## orthorhombic InSc₅N₆ (Pmmm)
hybrid DFT (HSE06) results
calculated smallest direct gap: 1.492 eV

## orthorhombic AlAgRuMo₅ (Pmm2)
PET-OMat-S (machine-learned potential) results
lowest optical phonon at the zone centre (negative if imaginary): 100.7 cm⁻¹

## hexagonal MoN₂ (P6₃/mmc)
PBEsol+DMFT results
largest lasting moment of a d shell in the paramagnet: 0.053 μB
largest instantaneous moment of a d shell: 1.666 μB

## rhombohedral AlGa₂Tl₂N₅ (R3m)
DFT (PBEsol) results
elastic constant C44: 53.17 GPa
Poisson's ratio (Hill average): 0.306
longitudinal speed of sound in a polycrystal: 5.406 km/s
transverse speed of sound in a polycrystal: 2.859 km/s
elastic Debye temperature: 400.9 K

## rhombohedral CIN (R3m), at 2 GPa
PET-MAD-S 1.6+D3(BJ) (machine-learned potential) results
volume: 22.0 Å³/atom

## rhombohedral AlGa₄As₃Sb₂ (R3m), -1.2% equibiaxial strain in (101̄0)
HISS results
calculated smallest direct gap: 0.783 eV
energy relative to the unstrained cell: 3.501 meV/atom
mean in-plane stress, positive in tension: -1.907 GPa

## hexagonal NaRb₂P (P6₃/mmc), +1.5% equibiaxial strain in (0001)
hybrid DFT (HSE06) results
remark: without LO-TO splitting
highest zone-center phonon: 175 cm-1

## cubic PtIrNb₆ (Pm3̄)
hybrid DFT (HSE06) results
density of states within about 0.4 eV of the Fermi level: 0.698 states/eV per atom
shear modulus (Hill average): 107.6 GPa
Young's modulus (Hill average): 279.9 GPa
highest zone-centre vibration of the computed cell: 292.8 cm⁻¹
energy of mixing from Nb3Pt and Nb3Ir in the Pm-3n structure: -3.141 meV/atom
Poisson's ratio (Hill average): 0.301

## monoclinic La₆Ge₂Se₃S (C2)
DFT (r2SCAN) results
formation energy: -1.95 eV/atom

## tetragonal CO₂ (P4₂/mnm), at 4 GPa
PBEsol+D3 results
volume: 11.1 Å³/atom
lab value: CO2 (Pa-3) at ambient pressure: volume = 14.82 Å³/atom (150 K, diffraction)

## HfPtPb (F-43m), on the lattice of HfNiPb
r²SCAN0 results
calculated smallest direct gap: 3.481 eV

## hexagonal InPd₂Y (P6₃/mmc), at 9 GPa
CHGNet 0.3.0 (machine-learned potential) results
lowest optical phonon at the zone centre (negative if imaginary): 41.18 cm⁻¹

## rhombohedral NaIBr₂ (R3̄m)
DFT-LDA results
calculated band gap: 0.84 eV

## hexagonal Zn₃PtMg₃Ge₂ (P6̄2m)
r²SCAN-L results
volume: 17.3 Å³/atom

## triclinic PdNi₂Pt₆Co₃ (P1̄)
vdW-DF-cx results
magnetic moment: 0.76 μB/atom

## rhombohedral MgS (R3m)
DFT (r2SCAN) results
elastic constant C33: 94.83 GPa
elastic constant C44: 19.48 GPa
Poisson's ratio (Hill average): 0.344
longitudinal speed of sound in a polycrystal: 6.566 km/s
transverse speed of sound in a polycrystal: 3.204 km/s
elastic Debye temperature: 379.1 K

## tetragonal TiZnN₂ (I4̄2d)
DFT (PBEsol) results
bulk modulus: 171 GPa

## monoclinic Pb₂SrSiCl₂ (C2/m)
r²SCAN+SOC results
remark: doubtful: it includes the strain energy of another functional's geometry
energy of mixing from Sr3SiCl2 and Pb3SiCl2 in the Immm structure: -186.3 meV/atom

## HgTe (F-43m), at 4 GPa
DFT (r2SCAN) results
volume: 32.8 Å³/atom
lab value: HgTe (F-43m) at ambient pressure: volume = 33.70 Å³/atom (diffraction)

## monoclinic SO₃ (P2₁/c)
DD-PBE0+SOC results
calculated band gap: 10.12 eV

## monoclinic Sn₂Pb₃MgTe₆ (C2/m), at 8 GPa
hybrid DFT (HSE06) results
longest distance from Mg to its first shell of neighbours: 2.926 Å
change in volume: -12.75 %

## tetragonal KRb₂CsS₂ (P4̄m2)
rSCAN results
remark: doubtful: it includes the strain energy of another functional's geometry
energy of mixing from Rb3KS2 and Cs3KS2 in the P-4m2 structure: 2.527 meV/atom

## orthorhombic La₄P₃Sb (Cmmm)
PET-OMat-S (machine-learned potential) results
shear modulus (Hill average): 35.87 GPa
Young's modulus (Hill average): 90.71 GPa
Poisson's ratio (Hill average): 0.265
longitudinal speed of sound in a polycrystal: 4.543 km/s
transverse speed of sound in a polycrystal: 2.571 km/s
elastic Debye temperature: 275.6 K

## orthorhombic Au₃Ag₅V₂ (Amm2)
AM05 results
magnetic moment: 0.00 μB/atom